First-principles data

DFT-PBE predicts that a neutral Ba vacancy in BaSnO3 (space group Cmmm) (under -1.2% of biaxial strain in the (110) plane, 30-atom cell) (remark: doubtful: the moment doesn't fit the electron count, so bands are partly filled on this k-mesh) has a calculated widest gap near the Fermi level of 0.613 eV and a calculated gap between filled and empty levels of 0.000 eV. In the lab, undoped BaSnO3 (cubic perovskite, Pm-3m) shows a band gap of 3.17 eV (single crystal, 5 K, optical absorption). HSE03 gives LiCH3S3 (space group Pna21) a calculated widest gap near the Fermi level of 3.300 eV and a calculated gap between filled and empty levels of 3.300 eV. DFT-HSE06 predicts that Cu incorporated on the Mg sublattice (Cu_Mg) in MgCdZnO3 (space group P3m1) ((0001)-oriented, in-plane biaxial strain of -1%, 1 of 4 sites doped) (remark: doubtful: the cell's symmetry or starting geometry may have kept it from a lower structure) has a calculated widest gap near the Fermi level of 0.858 eV and a calculated gap between filled and empty levels of 0.000 eV. DFT-PBE predicts that InGaAlP3 (space group Imm2) has a calculated widest gap near the Fermi level of 1.359 eV and a calculated gap between filled and empty levels of 1.359 eV. DFT-PBEsol predicts that Zn incorporated on the Cd sublattice (Zn_Cd) (4-fold site) in CdSc2O4 (space group R3m) (1/4 substitution) has a calculated widest gap near the Fermi level of 3.084 eV and a calculated gap between filled and empty levels of 3.084 eV. PBEsol+D3 predicts that S incorporated on the P sublattice (S_P) (site 2 of 3) in Ga2BP3 (space group Cc) (1/18 substitution) has a calculated widest gap near the Fermi level of 0.933 eV and a calculated gap between filled and empty levels of 0.000 eV. DFT (LDA) predicts that Ge substituting for Ga in a sheet of InGaTe2 (25% Ge) has a calculated widest gap near the Fermi level of 0.296 eV and a calculated gap between filled and empty levels of 0.000 eV. HSE06@PBE gives a neutral Al-on-In antisite (Al_In) (site 1 of 3) in InAlSb2 (space group P3m1) (supercell size: 36 atoms) a calculated widest gap near the Fermi level of 1.087 eV and a calculated gap between filled and empty levels of 1.087 eV. HSE06@PBE gives GaAl2As3 (space group P3m1) a calculated widest gap near the Fermi level of 1.919 eV and a calculated gap between filled and empty levels of 1.919 eV. HSE03 gives Al incorporated on the Si sublattice (Al_Si) in willemite-II Si3N4 (1/12 substitution) a calculated widest gap near the Fermi level of 4.921 eV, a calculated gap between filled and empty levels of 0.000 eV, a net spin moment of the cell of 1 μB and a largest spin moment on one atom of 0.076 μB. As measured, undoped Si3N4 (amorphous) has a band gap of 5.0 eV (298 K). DFT-r2SCAN predicts that a neutral F self-interstitial (F_i) in ReO3-type AlF3 (supercell size: 32 atoms) has a calculated widest gap near the Fermi level of 8.069 eV and a calculated gap between filled and empty levels of 0.000 eV. When undoped AlF3 (R-3c) is measured, the band gap is 11.0 eV (approximate value). DFT-r2SCAN gives WMoSe4 (space group P-6m2) a calculated widest gap near the Fermi level of 1.002 eV and a calculated gap between filled and empty levels of 1.002 eV. In the lab, Mo0.5W0.5Se2 (monolayer, P63/mmc) shows an optical gap of 1.57 eV (monolayer, 300 K, photoluminescence). HSEsol gives TiSiC2 (space group P3m1) a calculated widest gap near the Fermi level of 1.281 eV and a calculated gap between filled and empty levels of 1.281 eV. DFT-PBE gives BaSrMgTeO6 (space group F-43m) a calculated widest gap near the Fermi level of 2.322 eV and a calculated gap between filled and empty levels of 2.322 eV. DFT-PBE gives Ge2STe (space group Pm) (ε_biaxial = +0.8%, strain plane (001) in the ordered-cell basis) a calculated widest gap near the Fermi level of 0.421 eV and a calculated gap between filled and empty levels of 0.421 eV. PBE+D3(BJ) gives Sb substituting for Se (site 4 of 4) in In3GaSe4 (space group P3m1) (under -2% of biaxial strain in the (0001) plane, 6.25% Sb) a calculated widest gap near the Fermi level of 0.438 eV and a calculated gap between filled and empty levels of 0.000 eV. HSE03 predicts that a neutral vacant N site (Va_N) (site 8 of 8) in SnGe2Si3N8 (space group Pm) (supercell size: 28 atoms) has a calculated widest gap near the Fermi level of 2.209 eV and a calculated gap between filled and empty levels of 0.000 eV. PBE+D3(BJ) gives NaBiAsBr (space group R3m) a calculated widest gap near the Fermi level of 0.844 eV and a calculated gap between filled and empty levels of 0.844 eV. DFT-HSE06 gives Al4GeSiS10 (space group Pmn21) a calculated widest gap near the Fermi level of 3.078 eV and a calculated gap between filled and empty levels of 3.078 eV. HSEsol predicts that C substituting for N (next to 3 Al) in Al3V3N8 (space group R3) (6.25% C) (remark: doubtful: the step to a band edge, which was taken from another method's bands, may not hold here) has a calculated widest gap near the Fermi level of 0.768 eV and a calculated gap between filled and empty levels of 0.000 eV. TPSS gives a neutral O self-interstitial (O_i) in B4 MgO (supercell size: 36 atoms) a calculated widest gap near the Fermi level of 3.464 eV and a calculated gap between filled and empty levels of 3.464 eV. Measurements on undoped MgO (Fm-3m) find a band gap of 7.8 eV (direct). DFT-PBE predicts that Mg substituting for Cd in wurtzite CdS (space group P63mc) (1 in 18) has a calculated widest gap near the Fermi level of 1.219 eV and a calculated gap between filled and empty levels of 1.219 eV. Experimentally, undoped CdS (hexagonal, P63mc) has a band gap of 2.42 eV. HSE06@PBE gives MgZn2S3 (space group P3m1) (+1% biaxial epitaxial strain on (0001), i.e. {111} referred to the cubic parent cell) a calculated widest gap near the Fermi level of 3.642 eV and a calculated gap between filled and empty levels of 3.642 eV. r2SCAN+rVV10 gives La incorporated on the Hf sublattice (La_Hf) in Na2ZnHfO4 (space group C2/m) (25% La doping) a calculated widest gap near the Fermi level of 3.430 eV and a calculated gap between filled and empty levels of 0.000 eV. DFT-PBEsol gives Mn substituting for Cr in CrF3 (space group R-3c) (1 in 8) a calculated widest gap near the Fermi level of 0.805 eV and a calculated gap between filled and empty levels of 0.000 eV. DFT (LDA) gives a neutral O self-interstitial (O_i) in Zr2GeSiO8 (space group I-4) (supercell size: 24 atoms) a calculated widest gap near the Fermi level of 3.944 eV and a calculated gap between filled and empty levels of 3.944 eV. HSE06@PBE predicts that In5GaP6 (space group P3m1) has a calculated widest gap near the Fermi level of 1.023 eV and a calculated gap between filled and empty levels of 1.023 eV. DFT-PBE gives HfZr3O8 (space group P-4m2) a calculated widest gap near the Fermi level of 4.130 eV and a calculated gap between filled and empty levels of 4.130 eV. PBE0 predicts that Tl3AsSe3 (space group R3m) has a calculated widest gap near the Fermi level of 2.132 eV and a calculated gap between filled and empty levels of 2.132 eV. Experiment gives it a band gap of 1.3 eV. DFT-r2SCAN gives a neutral N-on-P antisite (N_P) in Al4N3P (space group P-43m) (supercell size: 64 atoms) a calculated widest gap near the Fermi level of 0.402 eV and a calculated gap between filled and empty levels of 0.402 eV. DFT-HSE06 predicts that LaY3O6 (space group P3m1) has a calculated widest gap near the Fermi level of 5.570 eV and a calculated gap between filled and empty levels of 5.570 eV. HSE06@PBE gives GeSi2N4 (space group I-42d) a calculated widest gap near the Fermi level of 4.609 eV and a calculated gap between filled and empty levels of 4.609 eV.